DFT results

Ni [Im-3m] by EAM (force field) → volume 11 Å³/atom; vs experiment: Ni (Fm-3m): volume = 10.94 Å³/atom (293 K, diffraction)
Ti3GeO8 [No. 8], ε_biax = +1.5% in the (100) plane by revPBE (remark: doubtful) → hole mass (harmonic mean over directions) 2.013 m_e
Zr2GeSiO8 [No. 82], ε_biax = +2% in the (100) plane by PBEsol → mean electron mass 1.35 m_e
L12 AuCu3 [Pm-3m] by LDA → volume 12 Å³/atom; vs experiment: volume = 13.08 Å³/atom (diffraction)
HfTiSi4 [Amm2], -1.5% biaxial strain in the (001) plane by PW91 → volume 15 Å³/atom
Hf2Sn3O10 [Cmmm] by MACE-MPA-0 (machine-learned potential) → energy of formation -2.6 eV/atom
Ni3Zn3Ge2 [Pm] by PBEsol → energy of formation -0.2 eV/atom
TiPtSe4 [P2/m] by rev-vdW-DF2 → density of states within about 0.2 eV of the Fermi level 0.258 states/eV per atom